formula	symmetry	system	observed	theory	remark	result
Nb6NiCu	I4/mmm	(100) surface, 11.6 Å film	-	r2SCAN+rVV10	-	work function 4.5 eV
TaMo3S7Te	P3m1, No. 156	neutral missing Mo atom (v_Mo) (site 1 of 3), 36-atom cell	-	DFT-HSE06	-	density of states within about 0.4 eV of the Fermi level 0.252 states/eV per atom
Cu2CdGeSSe3	Cm, No. 8	(010) slab, 8.0 Å film	-	DFT-r2SCAN	-	surface energy 0.5 J/m2
MgZrRh	Pnma, No. 62	(001) slab, 16.3 Å film	-	DFT-r2SCAN	-	density of states within about 0.2 eV of the Fermi level 0.667 states/eV per atom
lithium azide (LiN3)	C2/m, No. 12	-	a = 5.627, b = 3.319, c = 4.979 Å (on the paper's own axes), density 1.83 g/cm³ (monoclinic)	DFT-HSE06	-	lattice constant a 5.615 Å; lattice constant b 3.342 Å; lattice constant c 4.908 Å; density 1.843 g/cm³; mean distance to the nearest neighbour 1.422 Å; β of the conventional cell 106.8 °
CoAl11	P-3m1	Ga substituting for Co, 1 in 4	-	DFT-PBEsol	-	lattice constant a 2.814 Å; lattice constant c 27.33 Å; mean distance from the doped site to its 6 nearest neighbours 2.571 Å; change in volume per atom 0.802 %
Sc2V2Ge2N	I4/mmm, No. 139	neutral antisite vanadium on the Ge sublattice, 35-atom cell	-	MS-PBEl	doubtful	density of states within about 0.4 eV of the Fermi level 0.606 states/eV per atom; spin polarisation near the Fermi level -3.15 %; net spin moment of the cell 3.427 μB; largest spin moment on one atom 2.254 μB
YMnFeSi2	I-4m2, No. 119	-	-	DFT-PBEsol	-	lattice constant a 3.845 Å; lattice constant c 10.05 Å; density 5.721 g/cm³; mean distance to the nearest neighbour 2.442 Å; shortest distance between two atoms 2.306 Å
Sc2NiIn	P4/mmm	-	-	DFT-r2SCAN	-	density of states within about 0.4 eV of the Fermi level 0.604 states/eV per atom
Mn10FeOs	P1	-	-	DFT-r2SCAN	doubtful: a missing or small moment may come from starting with too little spin, or none	energy of formation 0.5 eV/atom
K2Mg2Si2O7	P-31m	-	-	DD-r2SCANH	-	calculated widest gap near the Fermi level 9.291 eV; calculated gap between filled and empty levels 9.291 eV
Hf2Pt2InSb	I-42d, No. 122	(110) slab, 8.9 Å film	-	DFT-HSE06	-	calculated band gap 0.0 eV
WMo9Ge6	C2	neutral N interstitial, 32-atom cell, from the pure elements	-	DFT-r2SCAN	-	defect formation energy 1.5 eV
SbSe	P-3m1, No. 164	S-for-Se substitution (S_Se) (site 3 of 3), 1 in 24	-	r2SCAN+D3(BJ)	-	substitution energy -0.1 eV
Ag2Te2S	C2/m	(010) surface, 8.5 Å film	-	DFT-PBEsol	-	surface energy 0.3 J/m2
UMn4P2	P42/mnm	-	-	DFT-PBEsol	-	lattice constant a 6.964 Å; lattice constant c 3.574 Å; density 9.957 g/cm³; mean distance to the nearest neighbour 2.345 Å; shortest distance between two atoms 2.275 Å
Sc2ZnAl3	Pmm2, No. 25	-	-	DFT-PBEsol	-	density of states within about 0.4 eV of the Fermi level 0.497 states/eV per atom; shear modulus (Hill average) 71.83 GPa; Young's modulus (Hill average) 169.8 GPa; Poisson's ratio (Hill average) 0.182
L12 Pd3Sn	Pm-3m, No. 221	Si-for-Sn substitution (Si_Sn), 1 in 8	-	DFT-HSE06	-	calculated gap between filled and empty levels 0.000 eV
6R-tantalum(IV) selenide	R3m, No. 160	Te-for-Ta substitution (Te_Ta) (site 2 of 2), 1 in 8	-	HSE06+D3(BJ)	-	density of states within about 0.4 eV of the Fermi level 0.372 states/eV per atom
W4AlSe8	F-43m, No. 216	(001) slab, 15.2 Å film	-	DFT-r2SCAN	-	work function 4.7 eV
Ba2Sr2Au4AsP3	C2	-	-	DFT-PBEsol	doubtful: it relaxed to a cell whose proportions differ from the given one's by over 8%	density of states within about 0.4 eV of the Fermi level 0.282 states/eV per atom; energy of mixing from BaSrAu2P2 and BaSrAu2As2 in the I-4m2 structure 1.386 meV/atom
ordered FeGa0.5Al0.5	Fm-3m, No. 225	neutral missing Ga atom (v_Ga), 32-atom cell, from the pure elements	-	AM05	doubtful: it includes the strain energy of another functional's geometry	defect formation energy 2.8 eV
Ga2Al3As3Sb2	I-4m2, No. 119	-	-	DFT-PBEsol	doubtful	static permittivity 15
Mg3Cd3S2Se4	Cm, No. 8	-	-	DFT-r2SCAN	-	lattice constant a 15.52 Å; lattice constant b 4.224 Å; lattice constant c 9.995 Å